Computed values

## SnZnRh (F-43m, #216), (110) facet, 8.6 Å thick layer
HISS results
DOS within ~0.2 eV of EF: 0.400 states/eV per atom

## In3Ga3AsP5 (Pm)
r²SCAN results
V/N: 24 A^3/atom

## Cd5PbS6 (Pm, #6), neutral native sulfur interstitial (S(i)), 24 atoms/cell
HSE06 results
calculated largest gap near EF: 1.665 eV
calculated occupied-unoccupied gap: 1.665 eV

## Cr3Ti5N8 (P4mm, #99)
HSE06 results
maximum spin magnetic moment on a single atom: 2.490 μB

## AlGaS3 (Cmc21, #36), neutral vacant aluminum site (Va(Al)), 30 atoms/cell
v2-sregTM results
remark: doubtful: the moment doesn't fit the electron count, so bands are partly filled on this k-mesh
total spin magnetic moment of the cell: 2.87 μB
maximum spin magnetic moment on a single atom: 0.388 μB

## GaGeO3 (P-31m)
PBEsol+D3 results
remark: doubtful: it includes the strain energy of another functional's geometry
formation energy per atom: -1.7 eV per atom

## Li4BaSrO4 (C2/m)
r²SCAN results
remark: doubtful
electron effective mass m*: 0.87 m0

## ZnRu3Mn3P4 (P-6m2, #187), arsenic incorporated on the phosphorus sublattice (As(P)) (9-fold site), site fraction 1/12
vdW-DF2 results
DOS within ~0.4 eV of EF: 0.721 states/eV per atom
degree of spin polarisation around EF: -13.78 %
total spin magnetic moment of the cell: 20.37 μB
maximum spin magnetic moment on a single atom: 2.281 μB

## TiHf2N2O3 (Amm2, #38)
PBEsol results
a: 10.40 Å
lattice parameter b: 3.930 Å
c-axis lattice parameter: 10.19 Å

## Au2Ba8P (C2/m, #12), (110) facet, 15.9 Å thick layer
r²SCAN results
mean distance to the closest neighbouring atom: 3.153 Å
vertical distance between the film's topmost and bottommost nuclei: 14.62 Å
minimum nearest-neighbour distance: 3.078 Å

## SnTi4PN2 (P-6m2, #187), niobium incorporated on the titanium sublattice (Nb(Ti)) (site 2 of 2), site fraction 1/16
HSE06 results
DOS within ~0.4 eV of EF: 0.415 states/eV per atom

## SnAg6Sb (P4/mmm, #123), indium incorporated on the tin sublattice (In(Sn)), site fraction 1/4
BEEF-vdW results
remark: doubtful: it includes the strain energy of another functional's geometry
substitution energy: 0.0 eV

## RuY6Sb2 (P-62m, #189), (10-10) facet, 7.0 Å thick layer
r²SCAN results
DOS within ~0.2 eV of EF: 1.094 states/eV per atom

## ZrSHBr (R3m, #160)
rVV10 results
remark: without LO-TO splitting
top zone-centre optical mode: 1210 cm⁻¹

## K2HfTaO6 (Fm-3m), La substituting for K, 1 in 8
PBEsol results
substitution energy: -8.0 eV

## Nb5Ta3P8 (P1, #1), silicon incorporated on the phosphorus sublattice (Si(P)) (site 1 of 5), site fraction 1/16
HSE06 results
calculated occupied-unoccupied gap: 0.000 eV

## Zn10Co2Y (C2/m, #12), neutral zinc antisite on the cobalt site (Zn(Co)), 26 atoms/cell
PBEsol+DMFT results
maximum dynamically screened moment of a d shell in the paramagnetic state: 0.597 μB
largest instantaneous d-shell magnetic moment: 1.443 μB

## ZnCaSbH (R3m, #160)
PBEsol results
second-order elastic constant C33: 105.9 GPa
second-order elastic constant C44: 31.79 GPa
Hill-averaged Poisson ratio: 0.209

## Ni2CaP2O8 (R-3, #148), neutral vacant calcium site (Va(Ca)), 52-atom supercell, referenced to the pure elements
PBEsol results
remark: doubtful
formation energy: 7.9 eV

## Ru2LaSrSi2 (P4mm, #99), neutral vacant silicon site (Va(Si)) (site 2 of 2), 24-atom supercell, referenced to the pure elements
HSE06 results
remark: doubtful: it includes the strain energy of another functional's geometry
formation energy: 3.7 eV

## Ir4YMg (F-43m, #216), platinum incorporated on the iridium sublattice (Pt(Ir)), 3.12% Pt doping
r²SCAN results
a: 7.439 Å
average distance from the dopant site to its 6 nearest neighbors: 2.664 Å
relative variation of the volume per atom: 0.140 %

## Sn3TiS4Te4 (C2/m, #12), phosphorus incorporated on the sulfur sublattice (P(S)), site fraction 1/12
r²SCAN results
substitution energy: 1.8 eV

## ZnNiRhHf (I-4m2, #119), molybdenum incorporated on the hafnium sublattice (Mo(Hf)), site fraction 1/8
r²SCAN results
a: 4.011 Å
c-axis lattice parameter: 7.087 Å
average distance from the dopant site to its 12 nearest neighbors: 2.673 Å
relative variation of the volume per atom: -1.078 %

## Sc10Sb3Te3 (P-62m), I substituting for Te, 1 in 6
r²SCAN+SOC results
substitution energy: 1.6 eV

## Ni2PtCoSi5 (P3m1, #156), arsenic incorporated on the silicon sublattice (As(Si)) (site 5 of 5), site fraction 1/20
HSE06 results
DOS within ~0.4 eV of EF: 0.268 states/eV per atom

## α-PbO2-type titania, silver incorporated on the titanium sublattice (Ag(Ti)), 12.5% Ag doping
HSE06 results
calculated largest gap near EF: 1.868 eV
calculated occupied-unoccupied gap: 1.026 eV
total spin magnetic moment of the cell: 0.998 μB
maximum spin magnetic moment on a single atom: 0.322 μB
expt.: TiO2 (Pbcn): band gap = 3.18 eV (powder, nanostructure, valence-loss EELS and UV-VIS diffuse reflectance)

## PtCsF6 (R-3m, #166), (11-20) facet, 4.0 Å thick layer
HSEsol+SOC results
remark: doubtful: it includes the strain energy of another functional's geometry
γ_surf: 0.1 J m⁻²

## Pb6SSe2Te3 (P3m1, #156), neutral vacant lead site (Va(Pb)) (site 4 of 6), 36-atom supercell, referenced to the pure elements
r²SCAN results
formation energy: 2.2 eV

## CdK2GeSe4 (I-42m, #121), (100) facet, 7.9 Å thick layer
PBEsol results
VBM depth below vacuum: 5.8 eV

## Tl2CuAgCl6 (I4/mmm, #139), (100) facet, 13.7 Å thick layer
PBEsol results
γ_surf: 0.2 J m⁻²

## MgYbGe (Pnma, #62), neutral magnesium antisite on the germanium site (Mg(Ge)), 24 atoms/cell
r²SCAN results
remark: doubtful
DOS within ~0.4 eV of EF: 4.248 states/eV per atom

## CuAgF6 (R-3, #148), (11-20) facet, 7.9 Å thick layer
HISS results
calculated direct band gap: 2.204 eV
maximum spin magnetic moment on a single atom: 0.111 μB